First-principles data

Calculations on ordered Sn₀.₅Ge₀.₅Se (R3m, no. 160) with PET-OMAD-S (machine-learned potential) yield a volume per atom of 23.9 Å³ per atom.
With DFT-PBEsol, we obtain for siderite (FeCO3) (R-3c) a volume per atom of 9.4 Å³ per atom. Experimentally, it has a volume of 9.77 Å³/atom (diffraction).
With PET-OMat-S (machine-learned potential), we obtain for CuCr₂O₄ (Fd-3m, no. 227) (-0.75% biaxial strain parallel to (111)) a volume per atom of 10.7 Å³ per atom. As measured, unstrained CuCr2O4 (I41/amd) has a volume of 10.13 Å³/atom (295 K, diffraction).
With DFT-PBEsol, we obtain for chalcopyrite BeSiN₂ (I-42d, no. 122) (-1.6% uniaxial strain parallel to [001]) a volume per atom of 8.3 Å³ per atom. Measurements on unstrained BeSiN2 (Pna21) find a volume of 8.36 Å³/atom (diffraction).
Calculations on InGa₂B₂P₅ (I-4m2, no. 119) (-0.5% biaxial strain parallel to (001)) with DFT-PBEsol yield a volume per atom of 17.1 Å³ per atom.
With PBE+D3(BJ), we obtain for AgBiS₂ (R-3m, no. 166) a volume per atom of 21.8 Å³ per atom. When AgBiS2 (P-3m1) is measured, the volume is 22.79 Å³/atom (diffraction).
With DFT-PBE, we obtain for Ta2NbSi6 (C222) a volume per atom of 14.7 Å³ per atom.
Calculations on TaTiN2 (P-6) with DFT-PBEsol yield a volume per atom of 10.8 Å³ per atom.
Calculations on InBN₂ (P-62m, no. 189) with rev-vdW-DF2 yield a volume per atom of 12.4 Å³ per atom.
With PBE+D3(BJ), we obtain for α-quartz SiO₂ (+1% biaxial strain parallel to (0001)) a volume per atom of 12.8 Å³ per atom. Experiment gives unstrained SiO2 (P3121) a volume of 12.62 Å³/atom (diffraction).
Calculations on ordered W₀.₅Mo₀.₅O₃ (P2₁/m, no. 11) (at 4 gigapascals) with SevenNet-0 (machine-learned potential) yield a volume per atom of 14.2 Å³ per atom.
With PET-OMat-S (machine-learned potential), we obtain for ordered Zr₀.₂₅Ti₀.₇₅O₂ (C222, no. 21) a volume per atom of 12.4 Å³ per atom.
Calculations on VHfSSe₃ (P3m1, no. 156) (-2% uniaxial strain parallel to [11-20]) with PBE+D3(BJ) yield a volume per atom of 20.7 Å³ per atom.
With DFT-PBE, we obtain for SrZrO₃ (P4mm, no. 99) a volume per atom of 14.5 Å³ per atom. Experimentally, SrZrO3 (Pnma) has a volume of 13.79 Å³/atom (diffraction).
Calculations on GeTiCSn (Pmm2, no. 25) (+0.5% biaxial strain parallel to (001)) with PET-OMAD-S (machine-learned potential) yield a volume per atom of 19.1 Å³ per atom.
Calculations on hexagonal close-packed Ir with GFN1-xTB (tight binding) yield a volume per atom of 15.4 Å³ per atom. Measurements on Ir (Fm-3m) find a volume of 14.15 Å³/atom (diffraction).